ordered Cd0.2Hg0.8Se (Imm2) / PET-OMat-S (machine-learned potential) / bulk modulus 41 GPa
Ti3Nb2Cu (P4/mmm) / r²SCAN / density of states within about 0.2 eV of the Fermi level 1.470 states/eV per atom / Drude plasma energy (mean over directions) 5.128 eV / Drude plasma energy (in the basal plane) 5.955 eV / Drude plasma energy (along c) 2.821 eV / resistivity times mean free path, ρλ (mean over directions) 6.465 10⁻¹⁶ Ω m² / resistivity times mean free path, ρλ (in the basal plane) 4.814 10⁻¹⁶ Ω m²
Cd2Hg2S3Se (Amm2) / r²SCAN (remark: without LO-TO splitting) / top optical phonon 285 cm⁻¹
Cu2BeSiS3Se (Cm) / GW (G₀W₀@PBEsol) / calculated band gap 2.15 eV
ZnO (zinc oxide), +2% strain along the [11-20] axis, no transverse cell relaxation / r²SCAN / mean distance to the nearest neighbour 1.984 Å / shortest distance from Zn to its first shell of neighbours 1.984 Å / longest distance from Zn to its first shell of neighbours 1.991 Å
Ti2MoGe2Si4 (C222) / optPBE-vdW / energy of formation -0.35 eV per atom
CdGa2O4 (cadmium gallate) (P-42m) / r²SCAN (remark: without LO-TO splitting) / top optical phonon 685 cm⁻¹
c-hafnium(IV) nitride, +3% strain applied along the [110] axis / PET-MAD-S 1.6 (machine-learned potential) / volume 10.9 Å³ per atom [measured: unstrained Hf3N4 (I-43d): volume = 10.75 Å³/atom (diffraction)]
ZnPbBr4 (P2/m) / SevenNet-l3i5+D3(BJ) (machine-learned potential) / volume 29.9 Å³ per atom
ordered BaS0.2Se0.8 (Immm) / r2SCAN+D3(BJ)+SOC (remark: doubtful) / mean electron mass 0.43 electron masses
3R-Lu2CCl2, under an applied pressure of 4.5 GPa / LDA (remark: without LO-TO splitting) / top optical phonon 575 cm⁻¹
MgCd2AsClI2 (Pm), keeping the MgZn2AsClI2 lattice / PBEsol+U / calculated band gap 0.77 eV
L12 TiIr3 (Pm-3m), +1% biaxial strain in the (111) plane / HSE06 / lowest optical phonon at the zone centre (negative if imaginary) 125.6 cm⁻¹
Hg7S2Se3Te2 (R3m) / HSEsol+SOC (remark: doubtful: so small a gap may close between the k-points) / calculated band gap 0.05 eV
InAlPAs (P3m1) / r2SCAN+D3(BJ) / calculated smallest direct gap 1.689 eV
Pd2CuSn (I4/mmm), -4.5% biaxial strain in the (010) plane / HSE06 / density of states within about 0.2 eV of the Fermi level 0.252 states/eV per atom / mean Fermi velocity 11.84 10⁵ m/s / mean in-plane stress, positive in tension -4.769 GPa
InTeS (Cmcm) / PBEsol / longest distance from Te to its first shell of neighbours 2.970 Å
CaNi2As2 (P-3m1) / PBEsol+DMFT / largest lasting moment of a d shell in the paramagnet 0.074 μB / largest instantaneous moment of a d shell 1.023 μB / mass enhancement of the quasiparticles 1.257
ScZrV2P2 (I4mm) / r²SCAN (remark: without LO-TO splitting) / top optical phonon 374 cm⁻¹
Mo2AlC (R-3m) / PBEsol / volume 13.2 Å³ per atom
Cu2SnSiO6 (Pmm2) / rVV10 (remark: not the ground state) / lowest optical phonon at the zone centre (negative if imaginary) 32.22 cm⁻¹
Nb2IrCo3 (R-3m), on the lattice of Zr2IrCo3 / r²SCAN / net moment 0.97 μB per atom
HfSnS4 (P-3m1) / rev-vdW-DF2 / calculated band gap 0.86 eV
Ca3Ga2O6 (I4/mmm), under an applied pressure of 6 GPa / r²SCAN (remark: without LO-TO splitting) / top optical phonon 733 cm⁻¹
TiAgCu4 (F-43m) / r2SCAN+SOC / volume 13.2 Å³ per atom
InGaP2 (Cmmm), at 3 GPa / B1WC / calculated band gap 1.90 eV [measured: Ga0.5In0.5P (alloy, F-43m) at ambient pressure: band gap = 1.9 eV (298 K, direct, random alloy (disordered Ga/In))]
Ta3Ru2In3 (P-62m) / LDA / energy of formation -0.07 eV per atom
Ni8LiCu3 (P-3m1) / PBEsol+DMFT / largest lasting moment of a d shell in the paramagnet 0.299 μB / largest instantaneous moment of a d shell 1.022 μB / mass enhancement of the quasiparticles 2.206
La6Al2O (Fm-3m) / r2SCAN+rVV10 / energy of formation -0.83 eV per atom
Ba2RhTaO6 (Fm-3m) / TASK (remark: doubtful) / hole mass (harmonic mean over directions) 2.126 m_e
BaSrZnAl (R3m) / PBEsol (remark: without LO-TO splitting) / top optical phonon 251 cm⁻¹
AlN (aluminum nitride) (R3m) / PET-MAD-S 1.6 (machine-learned potential) / mean lattice thermal conductivity at 300 K 206.6 W/(m K) / lattice thermal conductivity across the c axis at 300 K 230.0 W/(m K) / mean lattice thermal conductivity at 300 K with a single isotope of each element 206.8 W/(m K) [measured: AlN (P63mc): thermal conductivity = 260 W/(m K) (ceramic, >99.8% purity); AlN (phase not stated): thermal conductivity = 180 W/(m K) (ceramic, sintered with 8% Y2O3, yttrium aluminate second phase)]